First-principles data

formula  symmetry  case  theory  remark  result  experiment
LaB₆  Pm3̄m, cubic  -  PBEsol  -  volume 10.1 Å3/atom  volume = 10.26 Å³/atom (diffraction)
B₄N₃P  P6̄m2, hexagonal  -  r2SCAN+D3(BJ)  doubtful: the gap is so narrow that the bands may be inverted  electron effective mass m* 0.05 m_0  -
K2PtSeS  Pmmm  -2.4% biaxial strain in the (001) plane, other dimensions held  LDA  -  mean nearest-neighbour (NN) spacing 2.690 Å; minimum first-shell coordination distance d_min of Pt 2.344 Å; longest center-to-vertex distance in the Pt coordination polyhedron 2.423 Å  -
WSeTe  P6̄m2, hexagonal  -  PBE+D3(BJ)  -  directionally averaged hole effective mass (harmonic mean) 0.585 m_0  -